First-principles data

According to SevenNet-l3i5 (machine-learned potential), monoclinic GaNbO4 in P2/c, #13 has a lowest Γ-point phonon frequency excluding acoustic modes (imaginary reported as negative) of 122.5 cm-1. At the DSH level, CdBiO2I in I4mm shows a theoretical smallest direct gap of 3.023 eV and a median optical transition energy of 6.585 eV. In the lab, CdBiO2I (alloy, I4/mmm) shows a band gap of 2.52 eV (nanostructure, optical absorption edge). According to MACE-MPA-0 (machine-learned potential), Zr4GaN3 in Pm-3m has an incompressibility of 178 GPa. According to LDA, Nb2TaIr in P42/mmc has an average volume per atom of 16.6 Å³/atom. At the r²SCAN50 level, post-perovskite MgGeO3 in Cmcm shows a theoretical smallest direct gap of 8.374 eV. Experimentally, MgGeO3 (Pbca) has an optical gap of 5.68 eV (polycrystal, 295 K, diffuse reflectance). At the r2SCAN level, rhombohedral Sn3SbO4F3 in R3, #146 shows a harmonic mean of the directional hole effective masses of 2.267 mₑ. According to PET-OMat-S (machine-learned potential), monoclinic Ag2InAlS2Se2 in C2, #5 has an average volume per atom of 25.1 Å³/atom. According to LDA, cubic Li3SbS4 in P-43m, #215 (+1% biaxial strain in the (001) plane, other dimensions held) (remark: doubtful) has a ⟨ε_∞⟩ of 4.571 and a static refractive index n(0) averaged over directions of 2.138.